Simulation summary

Task: estimate the r2SCAN result for a neutral Si-on-Ni antisite in Hf4NiSi (P4/mcc) (24-atom cell, from the pure elements).
Answer: energy of formation -1.30 eV

Task: estimate the r2SCAN result for a C_N center (next to 6 Nb) in hafnium tantalum niobium nitride (HfTa₂Nb₃N₆) (P6̄m2) (1/24 substitution).
Answer: ΔE_sub 1.17 eV

Task: estimate the HSE06+D3(BJ) result for a Te_Se (q = 0) center (site 3 of 3) in Hf₅S₅Se₃Te₂ (Cm) (supercell size: 30 atoms).
Answer: theoretical width of the largest electronic gap close to EF 0.548 eV and theoretical energy separation between the highest filled and lowest empty states 0.548 eV

Q: What does r2SCAN give for a V_Ca (q = 0) center (next to 1 Ca, 3 La and 12 Zn) in intermetallic Ca₃LaZn₈ (P3) (supercell size: 36 atoms)?
A: The average outward movement of the atoms coordinating the defect site is 0.003 Å and the maximum host-atom displacement is 0.623 Å.

Task: estimate the r2SCAN result for titanium molybdenum carbide (Ti₄MoC₅) (R3̄m).
Answer: lattice constant a 3.055 Å and lattice parameter c 37.67 Å

Task: estimate the r2SCAN result for a neutral Al-on-Sb antisite in Y6AlSb2 (P-62m) (27-atom cell, from the pure elements).
Answer: energy of formation 2.06 eV

Task: estimate the r2SCAN result for a Cu_Mn center in Sr₂MnTe₂F₂ (P4̄m2) (1/4 substitution) (remark: doubtful: the moment doesn't fit the electron count, so bands are partly filled on this k-mesh).
Answer: total magnetization of the cell 4.222 μB and highest spin magnetic moment among all atomic sites 4.392 μB

Task: estimate the MACE-MPA-0 (machine-learned potential) result for In₆AlGa₃P₂As₈ (C2).
Answer: Voigt–Reuss–Hill shear modulus 25.46 GPa, isotropic Young's modulus in the Voigt–Reuss–Hill (VRH) scheme 66.73 GPa, ω_max(Γ) of the simulation cell 323.8 cm-1, enthalpy of mixing ΔH_mix from the Imm2 end members In₃Al₂PAs₄ and In₃Ga₂PAs₄ 2.419 meV per atom, VRH Poisson's ratio 0.310 and Vickers hardness HV from an empirical formula 3.845 GPa

Q: What does rev-vdW-DF2 give for intermetallic Sr₅Ca (010) (Pmmn) (12.5 Å thick)?
A: The work function φ is 2.46 eV.

Q: What does WC give for an In_Zn center in ZnSiO₃ ilmenite (1/8 substitution) (remark: doubtful)?
A: The total magnetization of the cell is 0.407 μB and the highest spin magnetic moment among all atomic sites is 0.092 μB.

Task: estimate the r2SCAN result for TaNb3Ni12 (Immm).
Answer: mean Nb–neighbor distance (12 nearest neighbors) 2.574 Å

Q: What does r2SCAN give for a V_O (q = 0) center (site 3 of 3) in ordered Ge₀.₂Si₀.₈O₂ (F222) (supercell size: 30 atoms)?
A: The theoretical width of the largest electronic gap close to EF is 5.311 eV and the theoretical energy separation between the highest filled and lowest empty states is 5.311 eV.

Task: estimate the PET-OMat-S (machine-learned potential) result for intermetallic CaY₅Ag₃ (Amm2).
Answer: ω_max(Γ) of the simulation cell 202.2 cm-1 and enthalpy of mixing ΔH_mix from the P6̄2m end members Ca₂Ag and Y₂Ag 36.93 meV per atom

Q: What does vdW-DF3-opt1 give for a neutral C interstitial in CaRhAl11 (P-1) (26-atom cell)?
A: The density of states within about 0.4 eV of the Fermi energy is 0.354 states/eV per atom.

Task: estimate the PBEsol+DMFT result for LaPdGeN (P4/nmm).
Answer: largest persistent d-electron local moment in the paramagnet 0.023 μB, largest instantaneous d-shell magnetic moment 0.737 μB and mass enhancement m*/m 1.012

Task: estimate the MACE-MPA-0 (machine-learned potential) result for a (001)-oriented surface of tantalum niobium molybdenum silicide (TaNb₂Mo₂Si₁₀) (Fmmm) (11.4 Å thick).
Answer: γ_surf 1.79 J m-2

Task: estimate the EV93 result for NaCl-type ZnSe.
Answer: density of states within about 0.4 eV of the Fermi energy 0.339 states/eV per atom

Task: estimate the PBEsol result for the (101) surface of KRh2P2 (I4/mmm) (3.7 Å film).
Answer: theoretical bandgap energy 0.00 eV

Q: What does r²SCAN+SOC give for calcium gold tin nitride (Ca₄AuSnN₂) (Amm2)?
A: The density of states within about 0.2 eV of the Fermi energy is 0.231 states/eV per atom.

Q: What does r2SCAN give for marrite (AgPbAsS₃)?
A: The lattice constant a is 6.046 Å, the lattice parameter b is 12.68 Å, the lattice parameter c is 7.413 Å and the β (conventional cell) is 90.13 deg.
When it is measured, a = 5.985 Å (back-reflection Weissenberg XRD, on the paper's own axes).

Task: estimate the mBEEF result for CdAl2SnO6 (R3).
Answer: theoretical width of the largest electronic gap close to EF 2.920 eV and theoretical energy separation between the highest filled and lowest empty states 2.920 eV

Task: estimate the PET-OMAD-S (machine-learned potential) result for a Hᵢ (q = 0) center in intermetallic YPdAl₅ (P4/mmm) (28 atoms per supercell, pure elements as reference).
Answer: energy of formation 0.14 eV

Q: What does EAM (force field) give for intermetallic Ni₆Co₄CuAl (Imm2)?
A: The mean atomic volume is 11.4 Å3/atom.

Q: What does GAM give for intermetallic CuIn₆Bi (P4/mmm)?
A: The theoretical bandgap energy is 0.00 eV.